First-principles data

GGA-PBEsol gives Ga2AlBP4 (Amm2, No. 38) a V/N of 17.9 Å3/atom.
G0W0+BSE predicts that MgGa2SiN4 (I-42m, No. 121) (at 3 GPa) has an index of refraction at 589 nm (excitons included) of 2.249.
PBEsol+D3 predicts that BiAlF6 (R-3, No. 148) (remark: doubtful: it relaxed to a cell whose proportions differ from the given one's by over 8%) has a calculated band-gap energy of 5.18 eV.
r²SCAN predicts that BeMgCd2Te4 (P-42m, No. 111) (+1.6% biaxial strain in the (001) plane) (remark: without LO-TO splitting) has an ω_max(Γ) of 382 cm^-1.
SevenNet-l3i5 (machine-learned potential) predicts that Nb4InC2Se (P-6m2, No. 187) has a bulk modulus of 142 GPa.
GGA-PBEsol predicts that YbNi2Si2 (I4/mmm) (+0.75% biaxial strain in the (100) plane) has a V/N of 14.5 Å3/atom.
HSE predicts that YMgAl4 (F-43m, No. 216) has a V/N of 19.6 Å3/atom.
r²SCAN gives CsMg2Hg2As3 (Pmmm, No. 47) an effective mass of electrons of 0.07 m₀.
HSE gives Ta4Nb4MnFe (Cmmm, No. 65) (+0.8% uniaxial strain along [010]) (remark: doubtful) an energy relative to the unstrained structure of 0.932 meV atom⁻¹.
GGA-PBEsol gives SrGaAs (P3m1, No. 156) a bulk modulus of 45 GPa.
r²SCAN predicts that PtCdAg2 (P4mm, No. 99) has a bulk resistivity × MFP, basal plane of 10.64 10⁻¹⁶ Ω m² and a ρ_0 × λ (∥ c) of 11.46 10⁻¹⁶ Ω m².
As measured, Cu2ZnSiS4 (Pmn21) has a band gap of 3.04 eV (orthorhombic, wurtzite-derived). HISS gives wurtzite-stannite CZSiS a calculated band-gap energy of 3.25 eV.
LAK gives BaCuAlSi2 (I-4m2, No. 119) an electronic density of states near the Fermi level (within about 0.2 eV) of 0.191 states/eV per atom.
In experiments on unstrained SiO2 (P3221), the volume is 12.56 Å³/atom (diffraction). optPBE-vdW predicts that silicon dioxide (P21/c, No. 14) (-0.8% biaxial strain in the (001) plane) has a V/N of 14.0 Å3/atom.
HSE predicts that ScCdNi4 (F-43m, No. 216) (remark: without LO-TO splitting) has an ω_max(Γ) of 341 cm^-1.
SCAN+rVV10 predicts that MgTiIrTl (F-43m, No. 216) has a V/N of 16.4 Å3/atom.
r²SCAN gives Sb2O2Se (I4/mmm) a V/N of 16.9 Å3/atom.
Experimentally, SbOF (Pnma) has a volume of 16.62 Å³/atom (diffraction). GGA-PBEsol predicts that L-antimony(III) oxide fluoride has a V/N of 17.2 Å3/atom.
PET-OMat-S (machine-learned potential) predicts that SrCa3Ag6In2 (Pm) has a shear sound speed (polycrystalline) of 1.532 km s⁻¹ and a θ_D from the mean sound velocity of 174.7 K.
GGA-PBEsol predicts that YCu3Ga2 (Cmmm, No. 65) has an electronic density of states near the Fermi level (within about 0.2 eV) of 0.356 states/eV per atom, a VRH shear modulus G of 60.64 GPa, an aggregate Young's modulus Y (VRH) of 155.3 GPa, a direction-averaged Drude plasma frequency of 5.700 eV, a direction-averaged resistivity scaling figure of merit (ρ_0λ) of 11.45 10⁻¹⁶ Ω m² and an isotropic Poisson ratio (VRH) of 0.281.
r²SCAN predicts that MgZnTe2 (P-4m2, No. 115) (-0.75% biaxial strain in the (001) plane) has an energy relative to the unstrained structure of 0.573 meV atom⁻¹ and a ⟨σ_∥⟩ (tension positive) of -0.399 GPa.
GGA-PBEsol predicts that NbRu3 (P63/mmc, No. 194) (on the lattice of VRu3) has an electronic density of states near the Fermi level (within about 0.2 eV) of 1.207 states/eV per atom.
LDA predicts that K2LiScI6 (I4/m) (remark: doubtful: it includes the strain energy of another functional's geometry) has a ΔH_f of -1.64 eV per atom.
PET-OMAD-S (machine-learned potential) gives YGaO2S (P4mm, No. 99) (remark: without LO-TO splitting) an ω_max(Γ) of 552 cm^-1.
WC predicts that ditantalum silicide (I4/mcm, No. 140) (-1.2% biaxial strain in the (110) plane) has an electronic density of states near the Fermi level (within about 0.2 eV) of 0.550 states/eV per atom.
LDA gives Al4Sn (I4/m) a V/N of 18.2 Å3/atom.
PET-OMAD-S (machine-learned potential) predicts that Sr3CaF8 (Pm-3m, No. 221) has an orientation-averaged phonon thermal conductivity at room temperature of 4.460 W/(m·K) and a Tr(κ_L)/3 at room temperature with zero isotopic mass variance of 4.465 W/(m·K).
Experimentally, AgAlSe2 (I-42d) has a = 5.968, c = 10.77 Å (chalcopyrite, 298 K) and a density of 5.07 g/cm³ (chalcopyrite, X-ray). r²SCAN gives chalcopyrite silver aluminum diselenide an a of 6.003 Å, a unit-cell parameter c of 10.93 Å, a D_calc of 4.938 g cm⁻³, a mean NN distance of 2.464 Å, a shortest Ag–neighbor distance in the first coordination shell of 2.664 Å and a longest Ag–X distance (X = first-shell neighbor) of 2.664 Å.
GGA-PBEsol predicts that Mg3HgO4 (Pmmm, No. 47) has a bulk modulus of 148 GPa.
HSE predicts that KNaCu2Se2 (P-3m1, No. 164) (-3% biaxial strain in the (0001) plane, other dimensions held) has a mean NN distance of 2.628 Å, a shortest Na–neighbor distance in the first coordination shell of 3.065 Å and a longest Na–X distance (X = first-shell neighbor) of 3.106 Å.
MACE-MPA-0 (machine-learned potential) gives Sb2Ti4O11 (C2/m, No. 12) a V/N of 12.6 Å3/atom.
vdW-DF2 gives PtPd (Pmmn, No. 59) an electronic density of states near the Fermi level (within about 0.2 eV) of 1.968 states/eV per atom, a mean Fermi velocity ⟨v_F⟩ of 2.577 10⁵ m/s, a direction-averaged Drude plasma frequency of 6.440 eV and a direction-averaged resistivity scaling figure of merit (ρ_0λ) of 5.174 10⁻¹⁶ Ω m².